DFT results

Crystal	Space group	Method	Remark	Highest-frequency Γ mode without LO–TO splitting [1/cm]	experiment
Li2CaSiO4 (lithium calcium silicate)	I-42m, #121	r2SCANh	without LO-TO splitting	901	-
Ca3Bi2Te6	R-3m, #166	r2SCANh	without LO-TO splitting	227	-
Fe9Ga2O12	P-1, #2	r2SCAN+U	without LO-TO splitting	561	-
Sc3AlO6	R-3, #148	r2SCAN0	without LO-TO splitting	732	-
CsCl-type magnesium oxide	-	PBE0	without LO-TO splitting	122	MgO (rocksalt, Fm-3m): highest zone-centre phonon = 396 cm⁻¹ (single crystal, 300 K, infrared spectroscopic ellipsometry)
CaCdO2	P4/mmm	r2SCANh	without LO-TO splitting	415	-
Sc2Zr5O13	R3, #146	DFT (r2SCAN)	without LO-TO splitting	712	-
CuAlTe2 (copper aluminum ditelluride)	I-42d, #122	r2SCANh	without LO-TO splitting	325	-
AgAl3As2Te2	P-4m2	r2SCANh	without LO-TO splitting	383	-
Sr2B2O5	P21/c	r2SCANh	without LO-TO splitting	1396	-
Ba3SeO6	C2/m, #12	HSEsol	without LO-TO splitting	745	-
alpha-BiB3O6	C2	hybrid DFT (HSE06)	without LO-TO splitting	1500	highest zone-centre phonon = 1484 cm⁻¹ (single crystal, 300 K, polarized infrared reflectivity)